Calculated properties

Q: What does DFT-PBE give for orthorhombic perovskite AlErO3?
A: The density is 7.82 g/cm3 and the energy relative to competing phases is 18 meV atom⁻¹.

Q: What does DFT-PBEsol give for MgCu2O4 (Fd-3m)?
A: The magnetic moment is 0.00 μB per atom.

Task: estimate the HSEsol result for HgCsSb (P-6m2).
Answer: calculated Eg 0.00 eV

Task: estimate the r²SCAN+rVV10 result for LiEuAs (P63/mmc).
Answer: density 5.93 g/cm3, energy relative to competing phases 8 meV atom⁻¹, cohesive energy per atom 3.57 eV/atom and D(EF) 0.19 per eV per atom

Task: estimate the r²SCAN+U result for MoUCaO6 (P-1).
Answer: largest atom-resolved magnetic moment 0.92 μB, μ0M 0.20 T and magnetic energy difference ΔE = E_other − EFM (lowest-energy other order) 2 meV per magnetic atom

As measured, CoAsS (cobaltite, Pca21) has a band gap of 0.75 eV (298 K).
Q: What does DFT-PBE give for CoAsS (P21/c)?
A: The calculated Eg is 0.00 eV.

Measurements on ThCu2K2S4 (C2/m) find an optical gap of 2.17 eV (at an unstated temperature, by optical spectroscopy).
Q: What does DFT-r2SCAN give for ThCu2K2S4 (C2/m)?
A: The calculated Eg is 1.30 eV.

Task: estimate the DFT-r2SCAN result for NiRb2P2 (Pnma).
Answer: density 3.39 g/cm3, energy relative to competing phases 91 meV atom⁻¹ and cohesive energy per atom 3.06 eV/atom